Calculated properties

rVV10 gives Cu2CrS4 (P-42m) a volume of 20.5 Å³ per atom.
PBEsol gives RaAlInTe4 (I222) a volume of 36.5 Å³ per atom.
r2SCAN predicts that TiAg (Pmma) has a volume of 17.1 Å³ per atom. Experimentally, TiAg (P4/mmm) has a volume of 17.17 Å³/atom (diffraction).
PBEsol predicts that W2GeSi3 (Cm) has a volume of 13.7 Å³ per atom.
PBEsol gives CdHgSe2 (Cm) (-0.75% biaxial strain in the (001) plane) a volume of 28.3 Å³ per atom.
WC predicts that elpasolite Cs2KCuF6 (-1.6% biaxial strain in the (111) plane) has a volume of 17.0 Å³ per atom.
r2SCAN+D3(BJ)-ATM+SOC predicts that ordered MgS0.2Se0.8 (R3m) has a volume of 25.2 Å³ per atom.
HSE06 predicts that Pt3Cd (Cmmm) has a volume of 15.9 Å³ per atom.
r2SCAN gives Ti2Ge (I4/mcm) a volume of 16.1 Å³ per atom.
PBEsol gives HfTi3Se8 (P1) a volume of 20.7 Å³ per atom.
rigid-ion Morse (force field) gives MgZn2O3 (Immm) a volume of 9.2 Å³ per atom.
PBEsol predicts that α-vanadium(V) oxide (Pmmn) (+1.5% biaxial strain in the (100) plane) has a volume of 13.0 Å³ per atom. In the lab, unstrained V2O5 (Pmmn) shows a volume of 12.65 Å³/atom (diffraction).
HSE06 predicts that ScTaP2 (P4/mmm) has a volume of 16.8 Å³ per atom.
PET-OMat-S (machine-learned potential) gives InAl3P3As (R3m) a volume of 22.8 Å³ per atom.
PBEsol predicts that InGa2As3 (Cmc21) has a volume of 24.4 Å³ per atom.
BEEF-vdW predicts that SrCu2O3 (Pmmn) (-1.5% uniaxial strain along [001]) has a volume of 13.8 Å³ per atom.
HSE06 predicts that Ca2MgTeS2 (C2/c) has a volume of 24.4 Å³ per atom.
r2SCAN+D3(BJ)-ATM gives NaAuF6 (R-3) a volume of 12.8 Å³ per atom.
SevenNet-l3i5 (machine-learned potential) predicts that LaPd2Ag3 (P6/mmm) has a volume of 20.5 Å³ per atom.
PBEsol gives Ca3SnPb2Se6 (C2/m) a volume of 26.7 Å³ per atom.
MACE-MPA-0 (machine-learned potential) predicts that Al2PSb (Pmc21) (-1.2% uniaxial strain along [001]) has a volume of 24.7 Å³ per atom.
PBEsol gives CsYSeTe (R3m) a volume of 34.4 Å³ per atom.
PBEsol predicts that PdPtF6 (R-3) has a volume of 13.4 Å³ per atom. In experiments on PdPtF6 (R-3), the volume is 13.11 Å³/atom (diffraction).
MACE-MPA-0 (machine-learned potential) gives Y2AgSn (Amm2) a volume of 26.9 Å³ per atom.